First-principles data

## Mg14ZrCu (P-6m2)
r2SCAN meta-GGA results
cell volume per atom: 22 Å^3/atom

## NpSn3 (Pm-3m)
r2SCAN meta-GGA results
cell volume per atom: 26 Å^3/atom
experimental value: volume 24.77 Å³/atom (diffraction)

## CaLaRh2 (P4/mmm)
r2SCAN meta-GGA results
cell volume per atom: 21 Å^3/atom

## GdGa6 (P4/nbm)
r2SCAN meta-GGA results
cell volume per atom: 19 Å^3/atom

## Rb2InRhO4 (P-3m1)
r2SCAN meta-GGA results
cell volume per atom: 14 Å^3/atom

## TiCo6Ge6 (P6/mmm)
r2SCAN meta-GGA results
cell volume per atom: 13 Å^3/atom

## MoRu3Al2 (P4/mmm)
r2SCAN meta-GGA results
cell volume per atom: 14 Å^3/atom

## Zn2NiTa2O8 (C2/c)
r2SCAN+U results
cell volume per atom: 11 Å^3/atom

## CdFeF5 (C2/c)
r2SCAN+U results
cell volume per atom: 14 Å^3/atom

## K4Cd2SnGe (Amm2)
r2SCAN meta-GGA results
cell volume per atom: 36 Å^3/atom

## C12H11NO2S2 (P-1)
r2SCAN+rVV10 results
cell volume per atom: 10 Å^3/atom

## Yb2Fe17 (P63/mmc)
r2SCAN meta-GGA results
cell volume per atom: 14 Å^3/atom